First-principles data

At the rev-vdW-DF2 level, Cu2BaSi (No. 59) shows a volume of 21.4 Å³ per atom.

According to rigid-ion Morse (force field), Ti2SnO6 (P-31m) has a volume of 10.9 Å³ per atom.

At the SevenNet-0+D3(BJ) (machine-learned potential) level, TiHf2S4Se2 (No. 12) shows a volume of 21.0 Å³ per atom.

According to PET-OMat-S (machine-learned potential), Ru5Fe3Ir (No. 44) has a volume of 12.8 Å³ per atom.

According to SCAN+rVV10, GaY (No. 63) has a volume of 23.4 Å³ per atom. Experiment gives it a volume of 23.79 Å³/atom (diffraction).

At the PBEsol level, Sr4SbBr5 (No. 12) shows a volume of 37.2 Å³ per atom.

According to SevenNet-l3i5 (machine-learned potential), Ruddlesden-Popper Ba2SnO4 (I4/mmm) has a volume of 17.1 Å³ per atom. In the lab, it shows a volume of 16.17 Å³/atom (diffraction).

According to r2SCAN, Sr2CaV2O8 (Cm) has a volume of 13.7 Å³ per atom.

At the Stillinger-Weber (force field) level, Cd2Zn5HgS2Te6 (Amm2) shows a volume of 28.0 Å³ per atom.

At the r²SCAN+D3(BJ) level, Bi4Te4SO (No. 10) shows a volume of 29.7 Å³ per atom.

At the r2SCAN level, Ga3AlCoRuSc3 (No. 174) shows a volume of 16.5 Å³ per atom.

According to PET-MAD-S 1.6+D3(BJ) (machine-learned potential), InAlSe5 (No. 9) has a volume of 26.4 Å³ per atom.

According to HISS, Hf4GaSi (I422) has a volume of 19.2 Å³ per atom.

According to HSE06, Ti4TaCo3 (P4/mmm) has a volume of 13.9 Å³ per atom.

At the r2SCAN level, Bi4ZnMgSr2 (No. 119) shows a volume of 31.0 Å³ per atom.

At the PBEsol level, Al2Ni (No. 12) shows a volume of 13.3 Å³ per atom.